First-principles data

According to PET-OMAD-S (machine-learned potential), LiSnAs [P6₃mc, no. 186] (remark: doubtful: it relaxed to a cell whose proportions differ from the given one's by over 8%; without LO-TO splitting) has an ω_max(Γ) of 302 cm⁻¹. According to GGA-PBEsol, NbS [P6̄m2, no. 187] (ε_biax = +1% in the (101̄0) plane) (remark: without LO-TO splitting) has an ω_max(Γ) of 364 cm⁻¹. According to HSE06+D3, P [R3̄m, no. 166] (under 2 GPa) (remark: without LO-TO splitting) has an ω_max(Γ) of 630 cm⁻¹. Measurements on P (orthorhombic A17 black phosphorus, Cmce) at ambient pressure find a highest zone-centre phonon of 467 cm⁻¹ (Raman). At the PET-MAD-S 1.6 (machine-learned potential) level, TiTaAgAl [Pmmm] (remark: without LO-TO splitting) shows an ω_max(Γ) of 319 cm⁻¹. According to GFN1-xTB (tight binding), WSe₃ [Pm3̄m, no. 221] (remark: without LO-TO splitting) has an ω_max(Γ) of 265 cm⁻¹. According to HSE, Ir₂PtNiAl₂ [P4mm, no. 99] (in the Co₂PtNiAl₂ lattice) (remark: without LO-TO splitting) has an ω_max(Γ) of 449 cm⁻¹. According to MACE-MPA-0 (machine-learned potential), IrGe [P2₁3, no. 198] (remark: without LO-TO splitting) has an ω_max(Γ) of 194 cm⁻¹. According to LDA+SOC, K₂CuIrH₆ [P3̄m1, no. 164] (remark: without LO-TO splitting) has an ω_max(Γ) of 1953 cm⁻¹. According to r2SCAN+SOC, YC [Cmcm, no. 63] (in the YB lattice) (remark: without LO-TO splitting) has an ω_max(Γ) of 492 cm⁻¹. According to GGA-PBEsol, WPtAu [P4/nmm, no. 129] (remark: without LO-TO splitting) has an ω_max(Γ) of 218 cm⁻¹. At the r²SCAN level, Sr2Ca2Bi2S [I4/mmm] (-4.5% uniaxial strain along [001]) (remark: without LO-TO splitting) shows an ω_max(Γ) of 379 cm⁻¹. At the PET-OMat-S (machine-learned potential) level, SrNiSn₂Si [I4mm, no. 107] (remark: without LO-TO splitting) shows an ω_max(Γ) of 331 cm⁻¹.